{"compound": "Ag2HgGeS2Te2", "space_group": "C2", "method": "PBEsol", "bulk modulus [GPa]": 46}
{"compound": "Rb2N3I", "space_group": "P4/mbm", "method": "PBEsol", "volume [Å³/atom]": 25.7}
{"compound": "Pb3Hf2SnO9 (lead hafnium tin oxide)", "space_group": "P3m1", "method": "MS0", "calculated band gap [eV]": 3.37}
{"compound": "Ru-Ni-Al compound Ru2NiAl3", "space_group": "P-3m1", "system": "+4.5% biaxial strain parallel to (0001)", "method": "r2SCAN", "density of states within about 0.2 eV of the Fermi level [states/eV per atom]": 0.235, "energy relative to the unstrained cell [meV/atom]": 64.42, "mean in-plane stress, positive in tension [GPa]": 16.74}
{"compound": "RbCsZnO2", "space_group": "I4mm", "method": "N12", "elastic constant C33 [GPa]": 56.58, "elastic constant C44 [GPa]": 7.89, "Poisson's ratio (Hill average)": 0.307, "longitudinal speed of sound in a polycrystal [km/s]": 2.954, "transverse speed of sound in a polycrystal [km/s]": 1.559, "elastic Debye temperature [K]": 176.8}
{"compound": "Au2In2Se3S", "space_group": "Pm", "method": "r2SCAN+D3(BJ)", "remark": "without LO-TO splitting", "highest zone-center phonon [cm-1]": 339}
{"compound": "Ni-Au-Al compound Ni4AuAl3", "space_group": "P4/mmm", "method": "HISS", "density of states within about 0.2 eV of the Fermi level [states/eV per atom]": 0.315}
{"compound": "BAl3Sb4", "space_group": "R3m", "system": "at p = 1 GPa", "method": "PBEsol", "remark": "without LO-TO splitting", "highest zone-center phonon [cm-1]": 550}
{"compound": "ScAgS2", "space_group": "C2", "method": "PBEsol", "remark": "doubtful", "electron effective mass [m_e]": 0.82}
{"compound": "Pd2AgSn", "space_group": "P4/mmm", "method": "OFR2", "density of states within about 0.2 eV of the Fermi level [states/eV per atom]": 0.440}
{"compound": "V-Ir-Ga compound V2Ir3Ga", "space_group": "P4/mmm", "method": "PBEsol", "elastic constant C33 [GPa]": 387.2, "elastic constant C44 [GPa]": 137.5, "Drude plasma energy (mean over directions) [eV]": 5.837, "Drude plasma energy (in the basal plane) [eV]": 6.169, "Drude plasma energy (along c) [eV]": 5.111, "resistivity times mean free path, ρλ (mean over directions) [10⁻¹⁶ Ω m²]": 7.744}
{"compound": "MgZn2Cd4O7 (magnesium zinc cadmium oxide)", "space_group": "Imm2", "method": "AM05", "remark": "doubtful: it includes the strain energy of another functional's geometry", "energy of mixing from MgZn6O7 and MgCd6O7 in the Imm2 structure [meV/atom]": 9.771}
{"compound": "Lu-Ir compound LuIr", "space_group": "P63/mmc", "method": "r2SCAN+D3(BJ)+SOC", "density of states within about 0.2 eV of the Fermi level [states/eV per atom]": 0.723, "mean Fermi velocity [10⁵ m/s]": 4.178}
{"compound": "PdSe2", "space_group": "Pbca", "method": "r2SCAN", "calculated band gap [eV]": 0.00, "observed": "band gap = 0.5 eV (layered pentagonal, optical transmission and reflection)"}
{"compound": "Mg-Sc-Zr compound MgSc2Zr", "space_group": "P4/mmm", "method": "LDA", "volume [Å³/atom]": 21.9}
{"compound": "fluorite-type nickel disilicide", "system": "+3% axial strain in the [110] direction", "method": "MACE-MPA-0 (machine-learned potential)", "lowest optical phonon at the zone centre (negative if imaginary) [cm⁻¹]": 241.4}
{"compound": "Sc-Hf-Ti compound ScHf3Ti2", "space_group": "P-62m", "method": "LDA", "calculated band gap [eV]": 0.00}
{"compound": "zirconium disulfide (ZrS2)", "space_group": "R-3m", "system": "+1% biaxial strain parallel to (0001)", "method": "rev-vdW-DF2", "volume [Å³/atom]": 23.2}
{"compound": "Sb4AlNAs4", "space_group": "I-4", "system": "-0.5% axial strain in the [110] direction", "method": "HSE06", "volume [Å³/atom]": 24.4}
{"compound": "Ca3PtO4 (calcium platinum oxide)", "space_group": "I4/mmm", "method": "PBEsol", "remark": "doubtful", "hole mass (harmonic mean over directions) [m_e]": 1.750}
{"compound": "Ti2VSi3 (titanium vanadium silicide)", "space_group": "Amm2", "system": "at p = 12 GPa", "method": "r2SCAN", "lattice constant a [Å]": 3.505, "lattice constant b [Å]": 3.667, "lattice constant c [Å]": 12.09, "density [g/cm³]": 4.935, "mean distance to the nearest neighbour [Å]": 2.539, "shortest distance from Ti to its first shell of neighbours [Å]": 2.536}
{"compound": "Au3Hg2", "space_group": "I4/mmm", "method": "PET-OMAD-S (machine-learned potential)", "remark": "without LO-TO splitting", "highest zone-center phonon [cm-1]": 127}
{"compound": "NiAs-type SnCu", "space_group": "P63/mmc", "system": "+2% biaxial strain in the (0001) plane", "method": "r2SCAN", "volume [Å³/atom]": 19.1, "observed": "unstrained SnCu (P63/mmc): volume = 19.33 Å³/atom (diffraction)"}
{"compound": "In7N3Sb4", "space_group": "R3", "system": "at p = 6 GPa", "method": "optB86b-vdW", "density of states within about 0.4 eV of the Fermi level [states/eV per atom]": 0.195}
{"compound": "BaSrMo2O8 (barium strontium molybdenum oxide)", "space_group": "Pm", "method": "HSE06", "shortest distance from Mo to its first shell of neighbours [Å]": 1.733, "longest distance from Mo to its first shell of neighbours [Å]": 1.782}
{"compound": "C40 VSi2", "space_group": "P6222", "method": "PBEsol", "density of states within about 0.2 eV of the Fermi level [states/eV per atom]": 0.585}
{"compound": "magnesium peroxide (MgO2)", "space_group": "Pa-3", "system": "[001] axis strained by +3%, remaining dimensions unchanged", "method": "DD-r2SCANH", "calculated band gap [eV]": 8.78, "observed": "MgO2 (Pa-3): optical gap = 4.41 eV (nanostructure, UV-Vis absorption)"}
{"compound": "ScCo", "space_group": "Pm-3m", "method": "PET-OMat-S (machine-learned potential)", "formation energy [eV/atom]": -0.36}
{"compound": "cubic perovskite yttrium orthoaluminate", "space_group": "Pm-3m", "method": "PBE0", "calculated band gap [eV]": 5.13}
{"compound": "YTaC2", "space_group": "R-3m", "method": "PET-OMat-S (machine-learned potential)", "formation energy [eV/atom]": -0.56}
{"compound": "Hf2TiTe6", "space_group": "P-3m1", "system": "-1% biaxial strain in the (0001) plane", "method": "PBEsol+DMFT", "largest lasting moment of a d shell in the paramagnet [μB]": 0.118, "largest instantaneous moment of a d shell [μB]": 1.529, "mass enhancement of the quasiparticles": 1.084}
{"compound": "SbAlO3", "space_group": "R3m", "method": "r2SCAN+D3(BJ)", "mean electronic relative permittivity": 4.732, "long-wavelength refractive index (mean over directions)": 2.175, "birefringence (extraordinary less ordinary index)": -0.122}